Computed values

We ran revPBE on tetragonal Al2AsBi (space group P-4m2) (remark: doubtful: the gap is so narrow that the bands may be inverted) and found that its hole effective mass mh* harmonically averaged over directions is 0.080 m_e. We ran PBEsol+D3(BJ)+SOC on a two-dimensional structure of CuI (two monolayers stacked with a 180° twist, iodine above iodine) and found that its conduction band minimum below the vacuum level is 2.91 eV. When cubic V6NiSi (space group Pm-3) (m/n superlattice, m = 1, n = 1) is calculated with rSCAN, the total magnetic moment per atom is 0.34 μB/atom. When In2PSb (space group P-4m2) is calculated with PET-MAD-S 1.6+D3(BJ) (machine-learned potential), the Hill shear modulus is 24.12 GPa, the E_Hill is 63.05 GPa, the C11 is 92.22 GPa, the C12 is 26.95 GPa, the C13 is 43.66 GPa and the C33 is 76.81 GPa. We ran DFT-PBE on triclinic Hf2SnSiO8 (space group P-1) (m/n superlattice, m = 1, n = 1) and found that its conduction-band effective mass is 0.45 m_e. When orthorhombic Pd2GeSi (space group Pmn21) is calculated with MACE-MPA-0 (machine-learned potential), the bulk elastic modulus is 124 GPa. We ran DFT-PBE on Cs4PdPtC4 (space group P-3m1) (1 + 1 superlattice) (remark: doubtful) and found that its conduction-band effective mass is 0.43 m_e. We ran DFT (LDA) on rhombohedral RuPd (space group R-3m) (m/n superlattice, m = 1, n = 1) and found that its density of states within about 0.4 eV of the Fermi energy is 1.388 states/eV per atom, its direction-averaged Drude plasma frequency is 7.300 eV, its in-plane Drude plasma frequency is 7.283 eV, its Drude plasma frequency for light polarized along c is 7.332 eV, its ⟨ρλ⟩ (orientational average) is 4.881 10⁻¹⁶ Ω m² and its resistivity–mean free path product in the basal plane is 5.065 10⁻¹⁶ Ω m². We ran DFT (LDA) on a sheet of SnS2 (two layers, turned 180°, S over S) and found that its VBM depth below vacuum is 6.91 eV. We ran PBE+D3(BJ) on a two-dimensional structure of InGaS2 (2L, θ = 0°, S-over-hollow registry) (remark: doubtful) and found that its VBM depth below vacuum is 5.68 eV. When monoclinic Ga3AlP2As2 (space group Cm) is calculated with PET-OMat-S (machine-learned potential), the enthalpy of formation is -0.41 eV atom⁻¹. When orthorhombic Sc2ZrAs2SeS (space group Pmmm) (m/n superlattice, m = 1, n = 1) is calculated with MACE-MPA-0 (machine-learned potential), the enthalpy of formation is -1.27 eV atom⁻¹. When monoclinic InGaSeS (space group Pm) (m/n superlattice, m = 3, n = 3) is calculated with DFT-PBEsol, the average distance between S and its 3 nearest neighbours is 2.475 Å and the average distance between Se and its 3 nearest neighbours is 2.583 Å. When AgTaO3 (space group R-3c) is calculated with DFT-PBE (remark: doubtful: it includes the strain energy of another functional's geometry), the enthalpy of formation is -1.97 eV atom⁻¹. When TaMoS4 (space group P-6m2) is calculated with rev-vdW-DF2, the mass per unit volume is 5.999 g/cm^3, the mean nearest-neighbor separation is 2.444 Å, the lattice parameter a is 3.248 Å, the lattice parameter c is 12.27 Å and the average distance between S and its 3 nearest neighbours is 2.444 Å. In experiments on Ag (P63/mmc), a = 2.886, c = 10 Å (diffraction). In experiments on Ag (cubic close-packed, Fm-3m), the density is 10.5 g/cm³. We ran DFT-r2SCAN on 4H hexagonal Ag and found that its lattice parameter a is 2.906 Å, its lattice parameter c is 9.482 Å, its mass per unit volume is 10.33 g/cm^3, its mean nearest-neighbor separation is 2.904 Å and its average distance between Ag and its 12 nearest neighbours is 2.905 Å. We ran DFT-PBE on monoclinic Cd3ZnS2Se2 (space group Pm) and found that its hole effective mass mh* harmonically averaged over directions is 0.271 m_e. When Rh (Fm-3m) is measured, the band gap is 0 eV (a metal, no gap). When Rh (space group Fm-3m) is calculated with PW91, the computed band gap is 0.00 eV. When PdBr2 (C2/c) is measured, the volume is 27.39 Å³/atom (diffraction). When PdBr2 (space group C2/c) is calculated with rev-vdW-DF2, the mean atomic volume is 27.3 Å3/atom. We ran rev-vdW-DF2 on a two-dimensional structure of MgSiS3 (two monolayers in the same orientation, sulfur above sulfur) and found that its density of states within about 0.2 eV of the Fermi energy is 0.326 states/eV per atom and its interlayer binding energy of the bilayer is 0.303 J m-2. When cubic WFe2Al (space group Fm-3m) is calculated with DFT-PBEsol, the density of states within about 0.4 eV of the Fermi energy is 0.730 states/eV per atom, the spin polarization around the Fermi energy is 61.22 % and the largest local magnetic moment (spin contribution) is 0.514 Bohr magnetons. We ran DFT-PBE on hexagonal HfZrN2 (space group P-6m2) and found that its enthalpy of formation is -1.80 eV atom⁻¹. When tetragonal AlGaSb2 (space group P-4m2) is calculated with DFT-PBE, the hole effective mass mh* harmonically averaged over directions is 0.067 m_e. When a two-dimensional structure of InGaSe2 (2L, θ = 0°, Se-over-hollow registry) is calculated with DFT (LDA) (remark: doubtful), the VBM depth below vacuum is 5.88 eV.